Computed values

According to PBEsol, CsCl-type CoSi (Pm-3m) (-1.5% biaxial strain in the (001) plane) (remark: doubtful) has an energy relative to the unstrained cell of -3.874 meV/atom.
In experiments on Kr (solid, Fm-3m) at ambient pressure, the band gap is 11.7 eV. At the HISS level, Kr (Fm-3m) (at a pressure of 6 GPa) shows a computed smallest direct gap of 9.768 eV and a median energy of the optical transitions of 14.56 eV.
According to PET-OMAD-S (machine-learned potential), HgInGa4Se8 (P-42m) has a shear modulus (Hill average) of 19.86 GPa, a Young's modulus (Hill average) of 50.35 GPa, an elastic constant C11 of 60.51 GPa, an elastic constant C12 of 37.00 GPa, an elastic constant C13 of 24.83 GPa and an elastic constant C33 of 42.09 GPa.
At the r²SCAN level, Y3Ni4Sn4 (Immm) shows a density of states within about 0.4 eV of the Fermi level of 0.627 states/eV per atom.
At the TM level, Nb6Si2BC (C2/m) shows a density of states within about 0.2 eV of the Fermi level of 0.405 states/eV per atom.
Experimentally, FeAu (P4/mmm) has an ordered moment of 2.5 μB (film, for Fe). At the r²SCAN level, FeAu (P4/mmm) shows a density of states within about 0.2 eV of the Fermi level of 0.571 states/eV per atom, a spin polarisation near the Fermi level of -57.59 % and a largest spin moment on one atom of 3.160 μB.
At the HISS+SOC level, La2SnO2 (I4/mmm) shows a density of states within about 0.2 eV of the Fermi level of 0.194 states/eV per atom.
At the RPA@r2SCAN level, ZrW2MoSi4 (C2/m) (remark: doubtful: it includes the strain energy of another functional's geometry) shows an energy of formation of 0.03 eV/atom.